Crystal  Symmetry  Case  experimental value  Method  Remark  Result
cubic PbZrO3  Pm-3m, No. 221  -  -  DFT-PBEsol  -  theoretical band gap 2.32 eV
CdZnSeTe  P3m1, No. 156  (11-20) plane strained biaxially by +0.75%  -  DFT (LDA)  -  electron effective mass 0.07 m_e
Ca3Zr3Sn2C2  P-4m2, No. 115  -  -  PW91  -  theoretical band gap 0.00 eV
cubic BaZrO3  Pm-3m  +1% biaxial strain in the (111) plane  unstrained BaZrO3 (Pm-3m): volume = 14.73 Å³/atom (diffraction)  DFT-PBE  -  volume 15.3 Å³/atom
Th2S3-type Ti2O3  Pnma, No. 62  -  a = 7.825, b = 2.851, c = 8.097 Å (powder, X-ray diffraction, on the paper's own axes); Ti2O3 (R-3c): density = 4.53 g/cm³ (298 K)  DFT-PBE  -  lattice constant a 7.876 Å; lattice constant b 2.851 Å; lattice constant c 8.192 Å; density 5.189 g/cm³; mean distance to the nearest neighbour 2.051 Å; shortest distance from Ti to another atom 1.999 Å
Ge15C  Amm2, No. 38  -  -  SevenNet-0 (machine-learned potential)  -  lowest optical phonon at the zone centre (negative if imaginary) 46.33 cm⁻¹
ordered Mg0.5Zn0.5Se  P3m1, No. 156  -  -  HSE06@PBE  -  theoretical band gap 2.64 eV
InGaO3  R3c, No. 161  (0001) plane strained biaxially by +3%  -  DFT-PBEsol  -  strain normal to the (0001) plane -2.487 %
In2GaTe4  P3m1, No. 156  -  -  DFT (LDA)  -  density of states within about 0.2 eV of the Fermi level 0.452 states/eV per atom
Ga2AlAs3  Imm2, No. 44  (001) plane strained biaxially by +0.75%  -  GLLB-SC  -  theoretical smallest direct gap 1.573 eV
SnGe2O6  C2, No. 5  (001) plane strained biaxially by -2.4%  -  HSE06@PBE  -  theoretical band gap 4.46 eV
2H-AlP  -  external pressure of 1 GPa  AlP (F-43m) at ambient pressure: electronic permittivity = 7.54  DFT-PBEsol  -  lowest optical phonon at the zone centre (negative if imaginary) 95.80 cm⁻¹; mean electronic relative permittivity 8.399
ZrSi  Cmmm, No. 65  -  -  DFT-PBEsol  -  density of states within about 0.2 eV of the Fermi level 0.460 states/eV per atom
ZnO  -  (0001) plane strained biaxially by -3%  unstrained ZnO (wurtzite, P63mc): band gap = 3.2 eV  GW (G₀W₀@PBE)  -  theoretical band gap 1.92 eV
Co2C  Pnnm, No. 58  [001]–[010] shear strain: +4.5%  -  WC  -  theoretical band gap 0.00 eV
VSiC2  P63mc, No. 186  -  -  DFT-PBEsol  -  density of states at the Fermi level 0.526 states/eV per atom
ordered W0.5Mo0.5O3  P4/nmm, No. 129  (001) plane strained biaxially by -1%  -  DFT-PBE  -  energy relative to the unstrained cell 3.396 meV/atom; mean in-plane stress, positive in tension -3.572 GPa
HfZr2TiO8  C222, No. 21  -3% (001) biaxial strain, out-of-plane dimension fixed  -  DFT (LDA)  -  theoretical smallest direct gap 3.045 eV
PdPtS2  Pmmm, No. 47  67% unlike-species pairs, Pmmm ordering  -  MACE-MPA-0 (machine-learned potential)  -  energy relative to the Pmm2 order -5.632 meV/atom
ZrTi3V2N6  Pmm2  -  -  WC  -  density of states within about 0.4 eV of the Fermi level 0.576 states/eV per atom
Sc2TaNbO8  P2, No. 3  -1.5% [001] uniaxial strain  -  SevenNet-0 (machine-learned potential)  -  energy relative to the unstrained cell 1.621 meV/atom; uniaxial stress, positive in tension -2.836 GPa
Li2AgP  P63/mmc, No. 194  external pressure of 1.5 GPa  -  revPBE  -  density of states within about 0.2 eV of the Fermi level 0.063 states/eV per atom
GeTi3O8  R3m, No. 160  (0001) plane strained biaxially by +3.6%  -  DFT-PBEsol  doubtful  hole mass (harmonic mean over directions) 1.681 m_e
ordered TiSi0.5Ge0.5  Pmmm, No. 47  (001) plane strained biaxially by +1.5%  -  DFT-PBE  -  density of states within about 0.2 eV of the Fermi level 0.571 states/eV per atom; mean in-plane stress, positive in tension 3.078 GPa
SnSiO4  C2/m  -  -  HSE06@PBE  -  theoretical smallest direct gap 4.567 eV
In2Al2AsSb3  Imm2, No. 44  external pressure of 2 GPa  -  DFT-r2SCAN  -  density of states within about 0.2 eV of the Fermi level 0.445 states/eV per atom
LiPbN  P42/mmc, No. 131  external pressure of 4.5 GPa  -  RPBE  -  density of states within about 0.2 eV of the Fermi level 0.239 states/eV per atom
Ru2Ir2Cu3Al7  P4mm, No. 99  (100) plane strained biaxially by -2.4%  -  DFT-PBE  doubtful  energy relative to the unstrained cell 13.43 meV/atom
Nb2O5  P2/m, No. 10  -  density = 4.55 g/cm³ (H-Nb2O5), a = 21.08, b = 3.83, c = 19.33 Å (298 K, powder X-ray diffraction, on the paper's own axes)  DFT-r2SCAN  -  density 4.567 g/cm³; mean distance to the nearest neighbour 1.923 Å; lattice constant a 3.833 Å; lattice constant b 3.853 Å; lattice constant c 6.783 Å; β of the conventional cell 105.2 °
four-layer hexagonal BaRuO3  -  (0001) plane strained biaxially by +1%  unstrained BaRuO3 (R-3m): volume = 13.78 Å³/atom (diffraction)  DFT-PBEsol  -  volume 13.3 Å³/atom
In2Ga3Al3N8  Pm  -0.5% biaxial strain in the (100) plane  -  DFT (LDA)  -  hole mass (harmonic mean over directions) 0.557 m_e
loellingite FeAs2  -  -  Debye temperature = 510 K (single crystal, calorimetric, specific heat)  DFT-PBE  -  elastic Debye temperature 514.6 K